Calculated properties

At the HSE03 level, Ba1 Ge2 La1 Zn2 in P-3m1, #164 (constrained to the BaLaZn2Si2 lattice) shows a calculated Eg of 0.00 eV.

At the DFT (PBEsol) level, CuPt-ordered InAlP2 (P = 3 GPa) shows a calculated Eg of 1.19 eV. As measured, Al0.5In0.5P (alloy, F-43m) has a smallest direct gap of 2.69 eV (film, 5 K).

According to hybrid DFT (HSE06), Ca1 Mg2 N1 P1 in P4/mmm, #123 has a calculated Eg of 0.91 eV.

At the HSE12 level, Al1 Ga1 Se3 Te1 Zn1 in P1, #1 shows a calculated Eg of 2.87 eV.

According to HSEsol+SOC, Pb1 S1 Se1 Sn1 in P2/m, #10 (+0.8% isotropic strain within the (010) plane) has a calculated Eg of 0.18 eV.

At the DFT (r2SCAN) level, moganite (silicon(IV) oxide) shows a calculated Eg of 6.59 eV. In the lab, SiO2 (α-quartz, P3121) shows a band gap of 8.9 eV.

At the SCAN0 level, Hg1 Se2 Te1 Zn2 in Cm, #8 shows a calculated Eg of 0.98 eV.

According to HSE06+D3(BJ), Mo1 S3 Se1 Ti1 in P3m1, #156 (uniaxial strain ∥ [11-20]: +2.25%) has a calculated Eg of 0.00 eV.

At the hybrid DFT (HSE06) level, Au2 F8 Li1 Na1 in C2/m, #12 shows a calculated Eg of 4.25 eV.

According to GLLB-SC, Mg2 Se1 Te1 in P3m1, #156 has a calculated Eg of 3.72 eV.

According to hybrid DFT (HSE06), rhombohedral BaTiO3 in R3m has a calculated Eg of 3.97 eV. In the lab, BaTiO3 (perovskite, P4mm) shows a band gap of 3.3 eV (approximate).

According to DFT (r2SCAN), Au4 Ca1 Sr1 in C2/m, #12 has a calculated Eg of 0.00 eV.

According to GW (G₀W₀@HSE06), Ag2 Br1 I1 in P4_2cm, #101 has a calculated Eg of 3.76 eV.

According to SCAN0, Al1 B1 N2 in R3m, #160 has a calculated Eg of 5.56 eV.

At the hybrid DFT (HSE06) level, Cu6 N1 Zn2 in P4/mmm, #123 shows a calculated Eg of 0.00 eV.

At the hybrid DFT (HSE06) level, Ba1 In1 Mg1 Pt2 in I-4m2, #119 (constrained to the BaMgPt2Al lattice) shows a calculated Eg of 0.00 eV.